Within PET-OMat-S (machine-learned potential), Chevrel-phase NaMo6Se8 (at 8 GPa) is found to have a volume per atom of 18.7 Å³ per atom. As measured, NaMo6Se8 (R-3) at ambient pressure has a volume of 20.66 Å³/atom (300 K, diffraction).

SnBiBr (P3m1) was studied in PBE+D3(BJ), where its volume per atom equals 33.3 Å³ per atom.

Within DFT-LDA, Rb2AuInBr6 (Fm-3m, No. 225) is found to have a volume per atom of 31.1 Å³ per atom.

ZrSi2O6 (C222, No. 21) (at 12 GPa) was studied in DFT (PBE) (remark: doubtful), where its volume per atom equals 14.2 Å³ per atom.

Ni4GeSi3 (Pm, No. 6) (+0.8% isotropic strain within the (001) plane) was studied in DFT (PBE), where its volume per atom equals 12.7 Å³ per atom.

Within DFT (PBE), kesterite CZTSe ([001] axis strained uniaxially by -0.75%) is found to have a volume per atom of 23.9 Å³ per atom. In the lab, unstrained Cu2ZnSnSe4 (I-42m) shows a volume of 22.93 Å³/atom (diffraction).

Within DFT (PBE), defect chalcopyrite cadmium thioaluminate (I-4, No. 82) (at 6 GPa) is found to have a volume per atom of 20.6 Å³ per atom. When CdAl2S4 (I-4) at ambient pressure is measured, the volume is 22.82 Å³/atom (diffraction).

Within DFT (PBEsol), Ca5Ga2As6 (Pbam, No. 55) (at 0.5 GPa) is found to have a volume per atom of 23.2 Å³ per atom. Experimentally, Ca5Ga2As6 (Pbam) at ambient pressure has a volume of 23.90 Å³/atom (diffraction).

Within PET-OMat-S (machine-learned potential), Sr2NiVO6 (P4/mmm, No. 123) is found to have a volume per atom of 11.9 Å³ per atom.

Sr2PtTeO6 (I4/m, No. 87) (at 4 GPa) was studied in DFT (PBE), where its volume per atom equals 13.5 Å³ per atom.

Pb6PAs3 (R-3m, No. 166) was studied in rev-vdW-DF2, where its volume per atom equals 34.5 Å³ per atom.

spinel manganese ferrite was studied in MACE-MPA-0 (machine-learned potential), where its volume per atom equals 11.8 Å³ per atom. Experiment gives it a volume of 10.96 Å³/atom (diffraction).

Within PET-OMat-S (machine-learned potential), HgIn2Te4 (C2, No. 5) is found to have a volume per atom of 37.5 Å³ per atom. Experiment gives HgIn2Te4 (I-4) a volume of 33.81 Å³/atom (diffraction).

Ge2Sc2Te5 (P-3m1, No. 164) (+1% isotropic strain within the (0001) plane) was studied in DFT-LDA, where its volume per atom equals 26.9 Å³ per atom.

Within DFT (PBEsol), Au2AgSn (P-6m2, No. 187) (-0.8% isotropic strain within the (0001) plane) is found to have a volume per atom of 21.2 Å³ per atom.

In7PAs3Sb3 (Imm2, No. 44) (-2% isotropic strain within the (001) plane) was studied in PET-OMAD-S (machine-learned potential), where its volume per atom equals 29.9 Å³ per atom.